Task: estimate the DFT-HSE06 result for YKGeS4 (P21).
Answer: computed widest gap near the Fermi level 3.515 eV and computed gap between filled and empty levels 3.515 eV
In experiments on it, the band gap is 3.15 eV.

Task: estimate the DFT-r2SCAN result for Cu4Hf3Ge2 (P-62m).
Answer: volume 15.3 Å³ per atom

Q: What does DFT-PBEsol give for a (10-10) film of AlSiO3 (about 8 Å thick (on the ordered crystal's own axes), with Te for the outermost O)?
A: The mean distance to the nearest neighbour is 1.868 Å, the height between the outermost atoms is 8.948 Å and the distance from a replaced site to the nearest atom of the rest of the film is 2.431 Å.

Q: What does PBEsol+D3(BJ) give for V_Ge[0] in Mg2GeO4 (Fddd) (28-atom cell)?
A: The net spin moment of the cell is 4 μB and the largest spin moment on one atom is 0.750 μB.

Q: What does BLYP give for La5NS4 (R-3m)?
A: The density of states within about 0.2 eV of the Fermi level is 0.509 states/eV per atom.

Task: estimate the DFT-r2SCAN result for Mo3Ti5(110) surface (P4/mmm) (11.2 Å film).
Answer: mean distance to the nearest neighbour 2.596 Å, distance between the film's outermost nuclei 8.957 Å and shortest distance between two atoms 2.554 Å

Task: estimate the MS1 result for the (001) surface of ZrPdIn2 (Cmcm) (10.4 Å film).
Answer: work function 4.08 eV

Q: What does DFT-r2SCAN give for D022 TaAl3 (I4/mmm)?
A: The density of states within about 0.4 eV of the Fermi level is 0.164 states/eV per atom.

Q: What does DFT-r2SCAN give for Ge2SbTe4 (C2/m)?
A: The shortest distance between two atoms is 2.832 Å.

Q: What does DFT-r2SCAN give for La2NSeF (C2/m)?
A: The formation energy is -2.71 eV per atom.

Q: What does DFT-PBEsol give for MnCr3Ta2 (Cmmm)?
A: The formation energy is 0.05 eV per atom.

Q: What does DFT (LDA) give for Cu2USi2(100) surface (I4/mmm) (7.8 Å film) (remark: doubtful: the result may have an error that comes from the set-up or the analysis)?
A: The largest spin moment on one atom is 2.290 μB.

Q: What does DFT-PBEsol give for V_N[0] (site 2 of 8) in Al3Ga4InN8 (Cm) (32-atom cell, from the pure elements)?
A: The formation energy is 5.11 eV.

Q: What does DFT-PBEsol give for Sn6PtSr2 (P-3m1)?
A: The lowest optical phonon at the zone centre (negative if imaginary) is 31.77 cm⁻¹.

Q: What does DFT (LDA) give for IrZr2(101) surface (I4/mcm) (8.5 Å film)?
A: The work function is 3.97 eV.

Q: What does DFT-HSE06 give for the (11-20) surface of BaCu2Se2 (P-3m1) (4.2 Å film)?
A: The ionization potential is 3.92 eV.

Q: What does DFT-PBEsol give for Cd_Mg in half-Heusler NiMgSb (6.25% Cd)?
A: The density of states within about 0.4 eV of the Fermi level is 0.481 states/eV per atom.

Task: estimate the DFT-PBEsol result for MoVTa4 (P4/mmm).
Answer: elastic constant C33 321.3 GPa, elastic constant C44 55.35 GPa, Poisson's ratio (Hill average) 0.356, longitudinal speed of sound in a polycrystal 4.604 km/s, transverse speed of sound in a polycrystal 2.180 km/s and elastic Debye temperature 287.1 K

Q: What does DFT-r2SCAN give for Te_Se (5-fold site) in CuLuSrSe3 (Cmcm) (1 in 18)?
A: The lattice constant a is 4.060 Å, the lattice constant b is 13.59 Å, the lattice constant c is 10.47 Å, the mean distance from the doped site to its nearest neighbour is 2.595 Å and the change in volume per atom is 1.227 %.

Q: What does DFT-r2SCAN give for Sn substituting for Ga (site 1 of 3) in GaAlAs2 (P3m1) (1 in 12) (remark: doubtful)?
A: The net spin moment of the cell is 0.333 μB and the largest spin moment on one atom is 0.029 μB.

Task: estimate the r2SCAN+SOC result for La6Sc3CoPt5 (Cmmm) (close pair).
Answer: density of states within about 0.4 eV of the Fermi level 0.924 states/eV per atom

Q: What does PBEsol+U give for PuCaO4(11-20) surface (R-3m) (7.7 Å film)?
A: The ionization potential is 4.95 eV.

Q: What does PET-OMAD-S (machine-learned potential) give for AuPb2I7 (P-1) (remark: without LO-TO splitting)?
A: The highest zone-center phonon frequency is 187 cm⁻¹.

Q: What does DFT-HSE06 give for MnRu7Si4 (Cc) (far pair)?
A: The density of states within about 0.4 eV of the Fermi level is 0.403 states/eV per atom, the spin polarisation near the Fermi level is 3.61 %, the net spin moment of the cell is 7.105 μB and the largest spin moment on one atom is 3.771 μB.